crystal; space group; case; theory; electron affinity χ [eV]; measured
AgCd2GaS4; Pmn21; (110) surface, ending in Ag over S, from the bulk band edges; hybrid DFT (HSE06); 4.30; -
(100)-oriented HfS2 surface; Fd-3m, No. 227; top layer HfS2, then HfS2, from the bulk band edges; hybrid DFT (HSE06); 5.14; -
(0001)-oriented Sc2CF2 surface; R-3m, No. 166; top layer F, then Sc, from the bulk band edges; hybrid DFT (HSE06); 3.39; -
CuSnF6; P-1; (032) surface, ending in 3 F over CuSn, from the bulk band edges; DFT (r2SCAN); 7.11; -
(001)-oriented alpha-Zr(SO4)2 surface; -; top layer a half-occupied layer of O, then O, SO2, O, Zr, S, O, 2 O, 2 O, O, S, Zr, O, SO2, O and 2 O, from the bulk band edges; hybrid DFT (HSE06); 4.13; -
(11-20)-oriented wurtzite ZnO surface; P6_3mc, No. 186; top layer ZnO, then ZnO, from the bulk band edges; DFT (r2SCAN); 4.95; electron affinity 4.38 eV ((11-20) face)
Sr2InNbO6; P21/c; (10-1) surface, ending in O over O and O, from the bulk band edges; hybrid DFT (HSE06); 2.08; -
(001)-oriented C18H10Cl8CuF4N2S2 surface; P-1, No. 2; top layer Cl (out of CCl), then H, H (out of CH), CuC (out of CuC2), C (out of CH), N and C, from the bulk band edges; r2SCAN+rVV10; 4.81; -
(010)-oriented GeO surface; Pca2_1, No. 29; top layer Ge, then O, from the bulk band edges; hybrid DFT (HSE06); 2.67; -
(0001)-oriented CaAl2As2O7 surface; R32, No. 155; top layer a half-occupied layer of Ca, then 3 O, from the bulk band edges; DFT (r2SCAN); 0.83; -
(01-12)-oriented Mg5Ni3O8 surface; R-3m, No. 166; top layer Mg2Ni2O4, then Mg3NiO4, from the bulk band edges; r2SCAN+U; 1.17; -
(001)-oriented In7GaO12 surface; C2/c, No. 15; top layer InO2, then InGaO2, from the bulk band edges; DFT (r2SCAN); 4.70; -